Simulation summary

[r2SCAN+D3(BJ)] Ti3STe5 (P3m1), +2% biaxial strain in the (0001) plane: strain normal to the (0001) plane = -1.777 %
[DFT (LDA)] Sn₂V₂S₃Se₅ (No. 156), ferromagnetic order: theoretical band gap = 0.00 eV
[PET-OMat-S (machine-learned potential)] CuHf (Pm-3m) (remark: without LO-TO splitting): highest zone-center phonon = 140 cm-1
[DFT-PBEsol] Al₂In₃PSb₄ (No. 5), +3% equibiaxial strain in (001) (remark: doubtful: the gap is so narrow that the bands may be crossed or inverted): theoretical smallest direct gap = 0.121 eV
[DFT-PBEsol] Ni₇Fe (No. 187): density of states within about 0.2 eV of the Fermi level = 1.414 states/eV per atom, spin polarisation near the Fermi level = -76.20 %, largest spin moment on one atom = 2.768 μB, magnetocrystalline anisotropy (positive for an easy axis) = 0.000 meV/atom, magnetocrystalline anisotropy per volume (positive for an easy axis) = -0.002 MJ/m³, orbital moment of the most magnetic element = 0.050 μB
[hybrid DFT (HSE06)] Ti3PbO (Pm-3m), on the lattice of Ti3SnO: theoretical band gap = 0.00 eV
[r2SCAN+D3(BJ)] C₃₁H₁₉N₃ (No. 9), at 4.5 GPa (remark: doubtful: the cell isn't fully relaxed): volume = 8.2 Å³/atom [experiment: C31H19N3 (Cc) at ambient pressure: volume 10.31 Å³/atom (102 K, diffraction)]
[PET-MAD-S 1.6+D3(BJ) (machine-learned potential)] C₃H₁₂TlN (No. 160), at 3 GPa: volume = 8.6 Å³/atom